Crystal  Symmetry  System  experiment  Functional  Remark  Result
γ-GaSe  -  -  band gap = 2.0 eV  r2SCAN  -  calculated minimum direct band gap 1.290 eV
4H-SiC  P6_3mc  +2% biaxial strain in the (11-20) plane  -  MACE-MPA-0 (machine-learned potential)  -  elastic strain energy 13.34 meV/atom; average in-plane stress (tensile positive) 9.863 GPa
orthorhombic SnCuAg2  Pmm2  +1% uniaxial strain along [010]  -  SevenNet-l3i5 (machine-learned potential)  -  elastic strain energy 0.163 meV/atom; σ_uniaxial (tensile > 0) 0.284 GPa
orthorhombic GeSi5C2  Pmm2  +1% biaxial strain in the (001) plane, other dimensions held  -  PBE  -  average nearest-neighbor distance 2.125 Å; min. Si–1NN distance 2.007 Å; maximum first-shell Si–neighbour separation r_max 2.328 Å
Ge2Si  Fm-3m  on the lattice of Pt2Si  -  LDA  -  electronic density of states near the Fermi level (within about 0.2 eV) 0.412 states/eV per atom; Fermi velocity averaged over the Fermi surface 14.23 10⁵ m/s
MoSeTe  P-6m2  -  -  GW (G0W0@LDA)  doubtful  calculated bandgap 0.8 eV
brookite (TiO2)  -  -  formation enthalpy = -941.8 kJ/mol (brookite, 298 K)  PBEsol  doubtful: it includes the strain energy of another functional's geometry  formation energy per atom -3.1 eV/atom
tetragonal SnPbO3  P4mm  on the lattice of PbTiO3  -  LDA  -  electron band mass 0.32 m0
hexagonal AlGa2N3  P6_3mc  -  AlGa2N3 (alloy, P63mc): band gap = 4.09 eV (film, photoluminescence peak)  PBEsol  -  calculated minimum direct band gap 2.489 eV
cubic Si4Ge3C  P-43m  -  -  PBE  -  lattice parameter a 5.284 Å; mass density 3.851 g/cm^3; average nearest-neighbor distance 2.164 Å; min. Si–1NN distance 2.031 Å; maximum first-shell Si–neighbour separation r_max 2.031 Å
orthorhombic Ni3Pt  Pmmm  -  -  PBEsol  -  maximum first-shell Ni–neighbour separation r_max 2.698 Å
tetragonal Ti5PbBa4O15  P4/mmm  -1% uniaxial strain along [110]  -  r2SCAN  -  elastic strain energy 1.290 meV/atom; σ_uniaxial (tensile > 0) -3.007 GPa